1. CoOs3Si6 (#116): r2SCAN K_0 228 GPa
2. Ni2Ge (Pnma), (210) surface, no spin: r2SCAN WF 4.9 eV
3. CsMg4Ga5Te12 (#1): r2SCAN crystallographic density D_x 4.68 g/cm3, energy relative to competing phases 0 meV per atom, cohesive energy E_c 2.97 eV/atom
4. NaHf2TaN4 (#194): r2SCAN modulus of rigidity 118 GPa, Young's modulus (Y) 292 GPa
5. Na2Li2MgB4 (#164): r2SCAN+rVV10 crystallographic density D_x 1.61 g/cm3, energy relative to competing phases 86 meV per atom, cohesive energy E_c 3.70 eV/atom, DOS(E_F) 0.25 per eV per atom
6. MoTe2O7 (#14): an optimally tuned hybrid (PBE-based) tuned short-range exact-exchange admixture 24.7 %, second central moment of the Wannier function used in the tuning procedure 0.91 Å²
7. InTi3S6 (#12): r2SCAN+rVV10 E_form -1.4 eV/atom
8. beta′-MoO3, element: O, u: Mo 4: r2SCAN+U with 4 eV on Mo formation energy of a surface O vacancy 2.29 eV
9. Li3TlF6 (#14): r2SCAN+rVV10 modulus of rigidity 23 GPa, Young's modulus (Y) 61 GPa
10. Cu2Hg2CdBe3Al2Te10 (#5): r2SCAN+rVV10 calculated smallest valence-to-conduction band separation at the same k-point 1.30 eV
11. Ni5PtN2 (#65): r2SCAN K_0 233 GPa
12. Fe3Se7 (#14), spin-paired calculation: r2SCAN+rVV10 mean atomic volume 17 Å³ per atom
13. Ba5(AsO4)3F (#176): r2SCAN mean atomic volume 18 Å³ per atom
14. Fe3Ru2Si3 (P63/mcm): r2SCAN E_form -0.2 eV/atom
15. Zr13Hg6N8 (#166), (0001) face: r2SCAN (remark: on (0001), next to Hg) r2SCAN dissociative adsorption energy of H2O (adjacent fragments) 0.52 eV
16. Si7B5C7 (#8): r2SCAN E_form -0.2 eV/atom
17. CaLaAlSiN4 (#29): an estimate of Ce³⁺'s light (PBEsol ΔSCF and a learned potential's force constants, scaled to measurement) est. Ce(III) 5d-to-4f transition energy in emission 1.94 eV
18. Cs2Sc9Te12 (#162): r2SCAN K_0 35 GPa
19. Hf4ReOs3 (Im-3m), (310) surface: r2SCAN specific surface energy 3.3 J/m2
20. BiTa6O10(AsO4)5 (#3): r2SCAN+rVV10 K_0 86 GPa
21. LuY2CuO6 (P-1), (1-10) surface: r2SCAN valence band maximum below the vacuum level 6.0 eV
22. ThOs2P2 (P4/nmm), (101) surface: r2SCAN WF 3.4 eV
23. Cu8Ni4Fe3AlS16 (#81): r2SCAN K_0 86 GPa
24. LiTaO2 (#194): r2SCAN crystallographic density D_x 9.64 g/cm3, energy relative to competing phases -28 meV per atom, cohesive energy E_c 6.36 eV/atom
25. GeSb2Te (#160): r2SCAN+D4 magnetization M 0.0 μB/atom
26. CoS (R3m): r2SCAN K_0 137 GPa
27. VSb2I2 (#164): r2SCAN+D3 largest atomic magnetic moment 2.66 μB, magnetisation μ_0M 0.00 T, energy of the lowest non-ferromagnetic order relative to the ferromagnetic state -5 meV per magnetic atom
28. NiCu8Sn3 (#63): r2SCAN mean atomic volume 14 Å³ per atom
29. RbHfAsSe (#11): r2SCANh magnetization M 0.0 μB/atom
30. La2C2N (#12): r2SCAN+rVV10 mean atomic volume 18 Å³ per atom
31. RhTi3Se6 (#162): r2SCAN E_form -1.2 eV/atom
32. Cd2GeSiAs4 (#82), H_i defect: r2SCAN+rVV10, against HSE06's band edges min(E_T − E_V, E_C − E_T) for the deepest defect level 0.26 eV, donor ionisation energy (E_C − E_D) 0.26 eV, acceptor level above the VBM 0.75 eV, E_f(H_i⁺, E_F = E_VBM) 1.02 eV